Crystal  Symmetry  Case  Theory  Remark  Result  observed
Ge4 Mg1 O9  P321, No. 150  -  DFT-r2SCAN  -  density 4.73 g/cm³; energy above competing phases 191 meV/atom; cohesive energy 4.87 eV/atom  -
Ga3 Ru1 Sm2  P6$_3$/mmc, No. 194  -  DFT-r2SCAN  -  density 8.79 g/cm³; energy above competing phases 6 meV/atom; states at Fermi level 0.30 per eV per atom  -
In6IrO12  R-3  -  DFT-r2SCAN  -  elongation of the equilibrium shape 1; flatness of the equilibrium shape 1.28; share of the equilibrium shape on its main form of face 59 %; mean surface energy of the equilibrium shape 0.979 J/m²; formation energy of a 5 nm particle -1.488 eV per atom; sphericity of the equilibrium shape 0.87  -
D022 Mn$_3$Ge  -  (112) slab  RPBE  -  adsorption energy of N by RPBE -0.69 eV  -
Cl1 Ir1 Nd1  R-3m, No. 166  -  rev-vdW-DF2  -  volume 25.5 Å³/atom  -
HoCrO4  I41/amd  -  r²SCAN+rVV10  -  formation energy -2.90 eV/atom  -
Ag1 Rh1 Te4  P2$_1$/c, No. 14  -  r²SCAN+rVV10  -  bulk modulus 74 GPa  -
Mg1 Se1 Te1 Zn1  R3m, No. 160  -  HSE06+D3  -  calculated least direct gap 2.66 eV; calculated band gap with spin-orbit coupling 2.37 eV; density 4.63 g/cm³; energy above competing phases 73 meV/atom  -
O3 Pd1 Sr2  Immm, No. 71  -  r²SCAN+rVV10  -  volume 14.9 Å³/atom  volume 15.05 Å³/atom (diffraction)
PbGe3Se4  Pmc21  -  r²SCAN+rVV10  -  magnetic moment 0.00 μB/atom  -
Bi2 Ca1  Cmcm, No. 63  (101) slab  r²SCAN+rVV10  -  work function 3.71 eV  -
Cd2 Mg1 S4 Zn1  I-42m, No. 121  (001) slab  r²SCAN+rVV10  -  surface energy 0.83 J/m2  -
V2Ru3Be  P4/mmm  (110) surface  DFT-r2SCAN  -  work function 4.85 eV  -
Ag1 As7 In24 Se24  P1, No. 1  -  r²SCAN+rVV10  -  magnetic moment 0.00 μB/atom  -
Al1 N1 O1 Zn1  Pmc2$_1$, No. 26  (120) slab  DFT-r2SCAN  -  surface energy 1.92 J/m2  -
gamma-YPS  -  Cu$_{\mathrm{i}}$ defect  r²SCAN, against HSE06's band edges  -  defect's donor level, below the conduction-band bottom 1.60 eV; defect's acceptor level, above the valence-band top 5.13 eV; defect's deepest level, from the nearer band edge 1.66 eV  -
MnCo  P4/nmm  -  DFT-r2SCAN  -  energy of the cheapest swap of two unlike atoms 0.70 eV  -
chromium dinitride  P6$_3$/mmc, No. 194  -  DFT-r2SCAN  -  density 5.69 g/cm³; energy above competing phases 235 meV/atom; cohesive energy 4.70 eV/atom  -
Pu8P4HCl8  R3m  -  r²SCAN+rVV10  -  density 7.44 g/cm³; cohesive energy 4.59 eV/atom; states at Fermi level 0.524 per eV per atom  -
As2 Ba1 Ge1 O8  C2/m, No. 12  (101) slab  DFT-r2SCAN  -  surface energy 0.68 J/m2  -
CuTi7(CO3)16  P-1  (10-1) surface  DFT-r2SCAN  perhaps lowered by a distortion  surface energy 0.50 J/m2  -
LaPdP  P63/mmc  -  DFT-r2SCAN  -  volume 21.1 Å³/atom  -
SrMgPd  Pnma  -  DFT-r2SCAN  -  magnetic moment 0.00 μB/atom  -
Ag1 Cu1 Hg1 Se4 Si1  I-4, No. 82  -  DFT-HSE06  -  magnetic moment 0.00 μB/atom  -